First-principles data

Crystal	Space group	System	Method	Remark	Result	lab value
VCoSi	Pnma	(100) surface, 11.9 Å film	DFT-PBEsol	-	computed band gap 0.00 eV	-
MoW2(10-10)	P-3m1	film thickness 15.4 Å	DFT (LDA)	-	work function 4.12 eV	-
Si2CGe	Pmn21	-	MS2	-	density of states within about 0.4 eV of the Fermi level 0.112 states/eV per atom	-
AlAs3Ga2	P3m1	neutral gallium-on-aluminum antisite defect (GaAl), pure-element reservoirs, 24-atom supercell	SCAN	doubtful: it includes the strain energy of another functional's geometry	defect formation energy 0.45 eV	-
Ag3Au3Sn2	P-6m2	neutral tin vacancy (VSn) (site 2 of 2), supercell of 24 atoms	DFT-PBEsol	doubtful	density of states within about 0.4 eV of the Fermi level 0.278 states/eV per atom	-
Ga3In2Sb5(11-20)	R3m	film thickness 4.4 Å	DFT-PBEsol	-	ionization energy 4.84 eV	-
CuSc	Cmcm	-	DFT-PBE	doubtful: it includes the strain energy of another functional's geometry	energy of formation -0.23 eV/atom	-
MoO6W	P4mm	neutral native oxygen interstitial (O_i), supercell of 32 atoms	HSE06@PBE	-	computed widest gap near the Fermi level 2.330 eV; computed gap between filled and empty levels 2.330 eV; net spin moment of the cell 2 μB; largest spin moment on one atom 1.049 μB	-
Fe5Ni4Pt(110)	P4/mmm	film thickness 5.4 Å	PET-OMat-S (machine-learned potential)	-	surface energy 2.34 J/m2	-
Zr3CN	R-3	(0001) surface, 21.1 Å film	DFT-PBEsol	-	mean distance to the nearest neighbour 2.227 Å; distance between the film's outermost nuclei 19.57 Å; shortest distance between two atoms 2.086 Å	-
CGe4Si4Sn	Cm	neutral silicon-on-germanium antisite defect (SiGe) (site 2 of 4), pure-element reservoirs, 30-atom supercell	DFT-PBE	-	defect formation energy -0.02 eV	-
BaMn2Sb2	I4/mmm	neutral interstitial hydrogen (H_i), supercell of 25 atoms	DFT-r2SCAN	-	net spin moment of the cell 1 μB; largest spin moment on one atom 4.157 μB	-
orthorhombic CuSe2(100)	-	film thickness 5.0 Å	DFT (LDA)	-	density of states within about 0.2 eV of the Fermi level 0.573 states/eV per atom	-
Al2AsInP2	P3m1	substitutional oxygen on the phosphorus site (OP) (next to 1 Al and 3 In), sublattice concentration 1/8	PBE+D3(BJ)	doubtful: the moment doesn't fit the electron count, so bands are partly filled on this k-mesh	net spin moment of the cell 0.555 μB; largest spin moment on one atom 0.094 μB	-
SnSi2O6	C2	-	MACE-MPA-0 (machine-learned potential)	-	volume 14.9 Å³/atom	-
Sc3InN4	Pm-3m	-	AM05	-	computed widest gap near the Fermi level 0.278 eV; computed gap between filled and empty levels 0.278 eV	-
CuO2Sn	P4mm	2D form, 3 layers thick	PBE+D3	doubtful	work function 5.20 eV	-
MoFe2B4	Immm	(001) surface, 6.3 Å film	DFT-PBEsol	-	net moment 0.46 μB/atom	-
NbO4Y	P21	-	DFT-PBEsol	-	volume 11.8 Å³/atom	NbO4Y (C2/c): volume 12.22 Å³/atom (diffraction)
AlAs3Ga3Sb(11-20)	P3m1	film thickness 8.3 Å	DFT-PBE	-	ionization energy 5.07 eV	-
GaInMgO4	R3m	neutral gallium vacancy (VGa), pure-element reservoirs, 28-atom supercell	PBE+D3	doubtful: it includes the strain energy of another functional's geometry	defect formation energy 8.79 eV	-
S4SnTi	P2/m	-	DFT-PBE	-	density of states within about 0.4 eV of the Fermi level 0.202 states/eV per atom	-
Heusler Ni2MnSn	Fm-3m	(110) surface, 8.4 Å film	DFT (LDA)	-	density of states within about 0.2 eV of the Fermi level 0.689 states/eV per atom; spin polarisation near the Fermi level -26.92 %; largest spin moment on one atom 3.653 μB	-
Ga2Te5	I4/m	-	DFT-r2SCAN	-	volume 32.7 Å³/atom	-
CW	F-43m	-	DFT-PBEsol	-	lattice constant a 4.666 Å; density 12.81 g/cm³; mean distance to the nearest neighbour 2.020 Å; mean distance from W to its 4 nearest neighbours 2.020 Å	CW (P-6m2): density 15.7 g/cm³ (pore-free)
Fe2SeTe	P4mm	2D form, 4 layers thick	DFT (LDA)	-	density of states within about 0.2 eV of the Fermi level 0.910 states/eV per atom; spin polarisation near the Fermi level -13.99 %; largest spin moment on one atom 1.759 μB	-
trigonal LiNbO3(11-20)	-	film thickness 10.4 Å	DFT (LDA)	-	ionization energy 6.99 eV	-
LiAgTa2Te6	C2/m	(010) surface, 3.7 Å film	DFT-PBEsol	-	computed smallest direct gap 0.533 eV	-
Ti2CrN3	Immm	Bi substituting for Ti, 25% Bi	DFT (LDA)	-	density of states within about 0.4 eV of the Fermi level 0.417 states/eV per atom; spin polarisation near the Fermi level -2.64 %; net spin moment of the cell 4.584 μB; largest spin moment on one atom 2.694 μB	-
HfO4Ti(010)	P21/m	film thickness 5.5 Å	WC	-	ionization energy 7.23 eV	-
CdPbS2(10-10)	R-3m	film thickness 4.6 Å	DFT-PBEsol	-	ionization energy 5.22 eV	-
romarchite (OSn)	-	2D form, 5 layers thick	PBE+D2	-	electron affinity 3.99 eV	OSn (P4/nmm): electron affinity 3.8 eV (printed film about 4 nm thick, UPS)